Simulation summary

## Ge2SiO6 (space group C2)
DD-r2SCANH with spin-orbit coupling results
calculated band gap: 8.4 eV

## KLiZnO₂ (space group C2/m, monoclinic)
DD-r2SCANH with spin-orbit coupling results
calculated band gap: 5.6 eV

## ZrBr₄ (space group Pca2₁, orthorhombic)
HSE06 results
calculated band gap: 3.9 eV

## TiOBr₂ (space group C2/m, monoclinic)
HSE06+D3 results
calculated band gap: 2.5 eV

## CsCo₃O₆ (space group P3̄1m, trigonal)
r²SCAN results
calculated band gap: 0.5 eV

## AlO(OH) (space group Pmn2₁, orthorhombic)
r²SCAN results
calculated band gap: 6.9 eV

## Li2ThN2 (space group P-3m1)
HSE06 results
calculated band gap: 3.3 eV

## defect chalcopyrite HgIn₂Te₄
HSE06 results
calculated band gap: 1.3 eV
observed: band gap 0.86 eV (defect chalcopyrite (uncertain), 298 K)

## BaYCuTe₃ (space group Cmcm, orthorhombic)
HSE06 results
calculated band gap: 1.2 eV

## LiZnVO₄ (space group R3̄, rhombohedral)
HSE06 results
calculated band gap: 5.1 eV

## LuAlB2O6 (space group C2/c)
r²SCAN results
calculated band gap: 6.8 eV

## PbAlF5 (space group C2/c)
HSE06 results
calculated band gap: 6.8 eV

## LiAuF6 (space group R-3)
DD-r2SCANH with spin-orbit coupling results
calculated band gap: 6.6 eV

## AuBe5-type UPt₅
r²SCAN results
calculated band gap: 0.0 eV
observed: band gap 0 eV (AuBe5 type, C15b, a metal, no gap)

## Cs₂LiScI₆ (space group P3̄m1, trigonal)
r2SCAN+rVV10 results
calculated band gap: 2.5 eV

## TlAlF₆ (space group P2₁/c, monoclinic)
HSE06 results
calculated band gap: 5.4 eV

## La3CuGaS7 (space group P63)
HSE06 results
calculated band gap: 0.0 eV

## YZrTe (space group I4/mmm)
r2SCAN+rVV10 results
calculated band gap: 0.0 eV

## NaVN₂ (space group P4/nmm, tetragonal)
HSE06 with spin-orbit coupling results
calculated band gap: 0.8 eV

## NaVO₂(OH)₂ (space group Fdd2, orthorhombic)
DD-r2SCANH results
calculated band gap: 7.3 eV

## Re₃P₇ (space group Im3̄m, cubic)
r²SCAN results
calculated band gap: 0.0 eV

## TlAl₃P₂S₂ (space group Amm2, orthorhombic)
HSE06 results
calculated band gap: 1.9 eV

## Ag₂HgI₄ (space group I4̄, tetragonal)
r²SCAN results
calculated band gap: 1.6 eV
observed: Ag2HgI4 (I-4): band gap 2.45 eV (nanostructure, diffuse reflectance)

## NaBiF₆ (space group R3̄, rhombohedral)
HSE06 results
calculated band gap: 5.3 eV

## HfSnO₄ (space group Pnc2, orthorhombic)
r²SCAN results
calculated band gap: 3.7 eV

## Be3Te2Br2 (space group I-42d)
HSE06 results
calculated band gap: 3.7 eV

## CdInIO₆ (space group P4₂nm, tetragonal)
HSE06+D3 results
calculated band gap: 2.2 eV

## NaAg2TaSe4 (space group I-42m)
HSE06 results
calculated band gap: 2.3 eV

## Rb2Zn3O4 (space group C2/c)
HSE06 results
calculated band gap: 3.2 eV

## Ruddlesden-Popper Ba₂ZrO₄
HSE06 results
calculated band gap: 4.6 eV

## PbGe(BO₃)₂ (space group R3̄, rhombohedral)
HSE06 results
calculated band gap: 5.4 eV

## HgSeSO₇ (space group P2₁/c, monoclinic)
HSE06+D3 results
calculated band gap: 3.9 eV